Computed values

Q: What does r²SCAN give for Li2CuAs (space group #194)?
A: The density is 4.27 g/cm³, the energy above competing phases is -15 meV/atom, the cohesive energy is 3.07 eV/atom and the states at Fermi level is 0.08 per eV per atom.

Task: estimate the r²SCAN result for the (130) surface of La7YSc8O24 (space group Cm).
Answer: surface energy 1.40 J/m²

Task: estimate the the study of adsorption in HSE06+D4 (starting from r²SCAN+rVV10's structures) result for the (101) surface of Ag2CdGeTe2Se2 (space group C2) (slab: large).
Answer: adsorption energy of CO by HSE06+D4 -0.27 eV

Task: estimate the RPBE result for Sc2CuSi3(111) (space group #69) (remark: on (111), next to Cu, Sc and Si).
Answer: barrier to splitting adsorbed N2 in RPBE 1.53 eV, barrier to splitting gaseous N2 in RPBE 1.33 eV, energy of N2's fragments side by side in RPBE -0.39 eV and transition-state energy for splitting N2 in RPBE 1.333 eV

Q: What does HSE give for Zn2InPN4 (space group #7)?
A: The computed least direct gap is 3.07 eV.

Task: estimate the r²SCAN+rVV10 result for Sm2O2Te (space group #139) (remark: 4f moments left out).
Answer: net magnetic moment 0.00 μB per atom

Task: estimate the r²SCAN+rVV10 result for La4IrTe3 (space group #65).
Answer: volume 32.7 Å³ per atom

Q: What does r²SCAN give for Ag3BiTe3 (space group R-3)?
A: The shear modulus is 14 GPa and the Young's modulus is 38 GPa.

Q: What does r²SCAN give for K4(CO3)2·3H2O(001) (space group #15) (remark: perhaps lowered by a distortion)?
A: The surface energy is 0.36 J/m².

Task: estimate the r²SCAN result for MnAu2 (space group I4/mmm).
Answer: shear modulus 33 GPa and Young's modulus 91 GPa

Q: What does r²SCAN give for AuScO2 (space group P63/mmc)?
A: The depth of the self-trapped electron's level is 0.71 eV, the electron self-trapping energy is 0.03 eV and the depth of the level of an electron self-trapped on Au is 0.71 eV.

Q: What does r²SCAN give for Zr3Fe2Si3(010) (space group #63)?
A: The surface energy is 1.74 J/m².

Task: estimate the r²SCAN result for RbAu3Se2 (space group #164).
Answer: net magnetic moment 0.00 μB per atom

Task: estimate the r²SCAN+rVV10 result for wolframite-type ScTaO4(010).
Answer: semilocal electron affinity 2.77 eV and semilocal ionisation energy 7.44 eV

Q: What does r²SCAN+U give for KLi3Fe(C2O4)3 (space group R-3c) (remark: the magnetic order is undecided)?
A: The net magnetic moment is 0.17 μB per atom.

Task: estimate the r²SCAN result for Mo3C2 (space group #167).
Answer: formation energy -0.07 eV per atom
Experiment gives Mo3C2 (phase not stated) a formation enthalpy of -64 kJ/mol.

Task: estimate the the study of a defect (r²SCAN, against HSE06's band edges, with one trapped carrier's self-interaction removed) result for Sb at the Pd position in SrPdTeO6 (space group #149).
Answer: defect's formation energy in mid-gap, under the growth that favours it -0.72 eV

Task: estimate the r²SCAN result for GdPdCu4(100) (space group #216).
Answer: surface energy 1.59 J/m²

Q: What does r²SCAN+rVV10 give for CaIn2Te4 (space group #166) (spin polarization neglected)?
A: The volume is 31.9 Å³ per atom.

Task: estimate the r²SCAN result for a neutral O vacancy in urusovite CuAlO(AsO4).
Answer: change of the net moment by a vacancy 0.00 μB

Q: What does HSE06, of the electrons alone, at long wavelengths give for Zn3W2O9 (space group P21/m)?
A: The birefringence is 0.028 and the refractive index is 1.743.

Task: estimate the r²SCAN result for L12 Cu3Ag (space group Pm-3m).
Answer: formation energy 0.10 eV per atom

Q: What does r²SCAN give for ordered Mg1.5Zn0.5Ag3 (space group #99)?
A: The volume is 17.3 Å³ per atom.

Q: What does an optimally tuned hybrid with spin-orbit coupling give for perovskite LaWN3?
A: The computed band gap is 1.69 eV.
When LaWN3 (R3c) is measured, the band gap is 1.2 eV (powder).

Task: estimate the r²SCAN result for ordered Sn0.25Ge0.75O2(010) (space group #71).
Answer: surface energy 1.13 J/m²

Q: What does r²SCAN+rVV10 give for Dy4Se3(01-18) (space group #166)?
A: The work function is 2.89 eV.

Q: What does r²SCAN give for LaPd2In2 (space group P21/m)?
A: The net magnetic moment is 0.00 μB per atom.

Task: estimate the r²SCAN result for Ca2PdGa3 (space group #8).
Answer: net magnetic moment 0.00 μB per atom

Task: estimate the r²SCAN with the RPA's correction result for a neutral Al vacancy in CaPtAl3 (space group #107).
Answer: energy of a vacancy of Al with the RPA's correction 1.58 eV

Q: What does r²SCAN give for a neutral N vacancy in ScNbN2 (space group #194) (N-rich regime)?
A: The formation energy is 4.48 eV.

Task: estimate the RPBE result for the (010) surface of Sr2Pd3 (space group Cmce).
Answer: adsorption energy of O by RPBE -1.53 eV, adsorption energy of C by RPBE 2.87 eV and adsorption energy of C less that of O by RPBE 4.40 eV

Task: estimate the HSE result for Pb2MgUO6 (space group #14).
Answer: computed band gap 2.77 eV